Calculated properties

Crystal & Space group & Case & experiment & Method & Remark & Result \\
\hline
CaAl$_{2}$Se$_{4}$ & I-4 & - & - & HSE06 & - & calculated bandgap energy 4.04 eV \\
K$_{2}$TlVSe$_{4}$ & I-42m & ε = +2% along [001], all other strain components zero & - & r2SCAN & without LO-TO splitting & highest phonon wavenumber at q = 0 (without LO–TO splitting) 371 1/cm \\
SrSnS2 & P4/mmm & - & - & PBEsol & without LO-TO splitting & highest phonon wavenumber at q = 0 (without LO–TO splitting) 239 1/cm \\
SrZnC$_{2}$O$_{6}$ & R-3 & (10-10) in-plane biaxial strain of +1.5%, no out-of-plane cell relaxation & - & r2SCAN & - & wavenumber of the lowest-lying optical phonon at the Brillouin zone centre (negative if imaginary) 88.46 1/cm; mean high-frequency relative permittivity 2.817; long-wavelength refractive index n$_{∞}$ averaged over polarisation directions 1.678 \\
In$_{4}$GaP$_{4}$As & Imm2 & - & - & HSE06 & - & calculated direct gap E$_{g}$,dir 1.216 eV; hole effective mass m$_{h}$* harmonically averaged over directions 0.172 m_e \\
CdIn2SnO6 & R3 & - & - & SevenNet-0 (machine-learned potential) & - & formation enthalpy -1.53 eV/atom \\
HfNb$_{3}$P$_{4}$ & Pm-3m & - & - & PBEsol & - & calculated bandgap energy 0.00 eV \\
Mo$_{6}$PtRh & Pm-3 & - & - & PBEsol & - & wavenumber of the lowest-lying optical phonon at the Brillouin zone centre (negative if imaginary) 102.8 1/cm \\
LaAuIn$_{5}$ & P4/mmm & - & - & HISS+SOC & - & atomic volume 25.3 A^3/atom \\
InCu$_{2}$Sn$_{4}$ & R-3m & -2% (11-20) biaxial strain & - & PET-OMAD-S (machine-learned potential) & - & strain energy per atom 3.847 meV/atom; avg. in-plane stress (+ = tension) -1.329 GPa \\
Be$_{2}$SSe & P-4m2 & uniaxial [110] strain of +0.8% & - & PBEsol+D3(BJ) & - & strain energy per atom 0.309 meV/atom; uniaxial tensile stress (negative in compression) 0.902 GPa \\
CaYCu2Ge2 & P-3m1 & - & - & r2SCAN & doubtful: it relaxed to a cell whose proportions differ from the given one's by over 8% & formation enthalpy -0.65 eV/atom \\
LiMoOsIn & F-43m & - & - & HSE06 & - & density of states within about 0.2 eV of the Fermi energy 0.031 states/eV per atom; arithmetic mean of the Voigt and Reuss shear moduli 50.01 GPa; modulus of elasticity (Hill average) 138.1 GPa; elastic stiffness c11 265.2 GPa; elastic stiffness c12 156.6 GPa; elastic stiffness c44 47.32 GPa \\
In$_{2}$Ga$_{4}$P$_{3}$Bi$_{3}$ & P3m1 & - & - & PET-OMat-S (machine-learned potential) & - & arithmetic mean of the Voigt and Reuss shear moduli 18.73 GPa; modulus of elasticity (Hill average) 49.09 GPa; elastic stiffness c11 65.99 GPa; elastic stiffness c12 28.18 GPa; elastic stiffness c13 29.53 GPa; elastic stiffness c33 84.39 GPa \\
wulfenite (lead molybdate) & I4$_{1}$/a & at p = 9 GPa & - & r²SCAN+rVV10+SOC & - & calculated direct gap E$_{g}$,dir 2.481 eV \\
BeZn5SSe5 & Pm & at 1.5 GPa & - & r²SCAN+D3(BJ) & - & mean high-frequency relative permittivity 6.097; long-wavelength refractive index n$_{∞}$ averaged over polarisation directions 2.469 \\
ZrAuAl & P63/mmc & +3% uniaxial strain along [11-20] & - & HSE06 & - & density of states within about 0.2 eV of the Fermi energy 0.605 states/eV per atom; strain energy per atom 9.963 meV/atom; uniaxial tensile stress (negative in compression) 4.813 GPa \\
Li$_{5}$Pt & P4/mmm & - & - & LDA & - & calculated bandgap energy 0.00 eV \\
Cu$_{2}$SiS$_{3}$ & Cmc2$_{1}$ & -3% (001) biaxial strain & - & HSE06 & - & wavenumber of the lowest-lying optical phonon at the Brillouin zone centre (negative if imaginary) 69.88 1/cm \\
Sn$_{3}$SiGe$_{4}$ & Pmm2 & at p = 6 GPa & - & HSE06 & - & atomic volume 24.7 A^3/atom \\
W$_{2}$ZnO$_{4}$ & Fd-3m & - & - & PBEsol & - & wavenumber of the lowest-lying optical phonon at the Brillouin zone centre (negative if imaginary) -343.6 1/cm \\
CdZnSi2P4 & I-4 & - & - & SCAN+rVV10 & - & hole effective mass m$_{h}$* harmonically averaged over directions 0.374 m_e \\
Ni3Sn-type Ni$_{3}$In & - & uniaxial [1-100] strain of -2.4% & unstrained Ni3In (P63/mmc): band gap = 0 eV (a metal, no gap) & LDA & - & calculated bandgap energy 0.00 eV \\
CrSe2 & Pa-3 & - & CrSe2 (1H (trigonal prismatic) monolayer, P63/mmc): band gap = 0.75 eV (monolayer, film, nanostructure, scanning tunneling spectroscopy) & HISS & - & calculated bandgap energy 0.00 eV \\
LaCuAl3 & I4mm & - & - & BLYP & - & density of states within about 0.2 eV of the Fermi energy 0.312 states/eV per atom \\
BaPbLu$_{4}$O$_{8}$ & Amm2 & - & - & r2SCAN & doubtful: the cell and its end members may not have kept one structure & energy relative to the composition-weighted average of BaLu$_{2}$O$_{4}$ and PbLu$_{2}$O$_{4}$ in their Cmcm forms 0.308 meV/atom \\
D019 MoCo3 & P63/mmc & - & - & PBEsol+DMFT & - & largest lasting magnetic moment of any d shell in the paramagnetic regime 0.255 μB; max. d-shell μ$_{inst}$ 1.771 μB; quasiparticle mass enhancement 1/Z 1.565 \\
cubic zirconium trialuminide & - & at p = 3 GPa & - & EAM (force field) & without LO-TO splitting & highest phonon wavenumber at q = 0 (without LO–TO splitting) 283 1/cm \\
molybdenum monoboride (MoB) & I4$_{1}$/amd & - & - & HSE06 & without LO-TO splitting & highest phonon wavenumber at q = 0 (without LO–TO splitting) 684 1/cm \\
LaHfIr$_{2}$ & P4/mmm & - & - & HISS & - & calculated bandgap energy 0.00 eV \\
Pb$_{2}$HgSSe$_{2}$ & P3m1 & - & - & HISS+SOC & doubtful & electron effective mass 0.20 m_e \\
Rb$_{2}$Pt$_{3}$Te$_{4}$ & Fmmm & - & - & LDA & - & atomic volume 29.3 A^3/atom \\